Simulation summary

monoclinic C5RuSe5 (#15) was studied in HSE, where its computed Eg^dir equals 1.917 eV and its hole effective mass (harmonic mean over directions) equals 1.033 m0. Within optB86b-vdW, hexagonal BaPdO3 (#194) is found to have a computed Eg^dir of 1.774 eV. monoclinic C4H10Se (#4) (at p = 1 GPa) was studied in rVV10, where its computed Eg^dir equals 3.279 eV. Within GW (G₀W₀@r2SCAN), SrGe2I6 (C2/m) (+2% biaxial strain in the (001) plane) is found to have a computed Eg^dir of 3.508 eV. Within HSE, tetragonal BeCu2GeS4 (#82) ((001) in-plane biaxial strain of -1%) is found to have a computed Eg^dir of 2.571 eV, a median optical excitation energy of 7.064 eV, an elastic strain energy of 1.321 meV atom⁻¹ and an average in-plane stress (σxx + σyy)/2 (tensile > 0) of -1.191 GPa. m-LaNbO4 was studied in MS0, where its computed Eg^dir equals 4.430 eV. In experiments on LaNbO4 (C2/c), the optical gap is 4.35 eV (from a fit that allows for excitons, at an unstated temperature, by diffuse reflectance, on a powder). monoclinic C4Br2F6Te (#15) (at p = 4.5 GPa) was studied in r2SCAN+rVV10, where its computed Eg^dir equals 2.360 eV. tetragonal Li3NbO8 (#121) was studied in GW (G₀W₀@HSE06), where its computed Eg^dir equals 6.211 eV. monoclinic C3H3ClN2O3 (#11) was studied in rVV10, where its computed Eg^dir equals 2.887 eV. H2ZnF4 (C2/m) was studied in HSE06+D3(BJ), where its computed Eg^dir equals 6.986 eV. orthorhombic SnSi2O6 (#21) ((001) in-plane biaxial strain of -1.2%) was studied in HSE06@PBE, where its computed Eg^dir equals 5.179 eV. Within LDA, cubic perovskite LaGaO3 is found to have a computed Eg^dir of 3.564 eV. In the lab, LaGaO3 (orthorhombic perovskite, Pnma) shows a band gap of 4.4 eV. Within HSEsol, cubic RbPbRhF6 (#216) is found to have a computed Eg^dir of 3.890 eV. Within HSE12s, trigonal Sn2GeSeTe2 (#156) is found to have a computed Eg^dir of 0.589 eV. Within r2SCAN0, chalcopyrite AgGaS2 ((100) in-plane biaxial strain of +1.2%) is found to have a computed Eg^dir of 3.170 eV and a median optical excitation energy of 8.007 eV. In experiments on unstrained AgGaS2 (I-42d), the band gap is 2.62 eV (298 K). Within LDA, rhombohedral Ag2TiCl6 (#148) (fixed Ag2ZrCl6 cell) is found to have a computed Eg^dir of 1.440 eV.